With evGW0@r2SCAN, we obtain for CdSeSnTe (No. 186) a computed band gap of 1.0 eV. With AM05, we obtain for La2OTe2 (No. 72) a computed band gap of 0.2 eV. Calculations on MgZn3O4 (P-4m2) (+3% biaxial strain in the (001) plane) with DFT-HSE06 yield a computed band gap of 2.8 eV. Measurements on MgZn3O4 (alloy, P63mc) find a band gap of 3.83 eV (film, optical absorption). With evGW0@r2SCAN, we obtain for AsCdRb (No. 129) (keeping the KCdAs lattice) a computed band gap of 1.1 eV. Calculations on AsBiCaO6 (No. 149) with LC-ωPBE+SOC yield a computed band gap of 8.7 eV. Calculations on InSiTe3 (No. 162) with HSE06+D3(BJ) yield a computed band gap of 0.8 eV. With TM, we obtain for full-Heusler AuBa2Sb (biaxially strained by +4.5% in the (001) plane) a computed band gap of 0.4 eV. With TM, we obtain for Ni2RhTa (No. 123) a computed band gap of 0.0 eV. With DFT-HSE06, we obtain for Ba2Tl2O5 (Ima2) (+1.2% biaxial strain in the (001) plane) a computed band gap of 0.0 eV. With DFT-HSE06, we obtain for AuCsMgTe2 (No. 67) (biaxially strained by +1.5% in the (010) plane) a computed band gap of 2.8 eV. Calculations on Ca2GeN4Si (No. 82) with DFT-HSE06 yield a computed band gap of 5.0 eV. With DD-RSH-CAM+SOC, we obtain for AlGa2InO6 (No. 8) a computed band gap of 5.7 eV. With DFT-r2SCAN, we obtain for rubidium hexachlorotellurate(IV) (Rb2TeCl6) (No. 87) a computed band gap of 2.8 eV. When Rb2TeCl6 (Fm-3m) is measured, the optical gap is 2.38 eV (300 K, diffuse reflectance). Calculations on Hf2S3Se (C2/m) with GW (G₀W₀@PBEsol) yield a computed band gap of 1.4 eV. Calculations on InAl3P3As (P3m1) with DFT-PBEsol yield a computed band gap of 1.3 eV. With DFT-PBEsol, we obtain for Ru2Pt3Ag (P4/mmm) a computed band gap of 0.0 eV.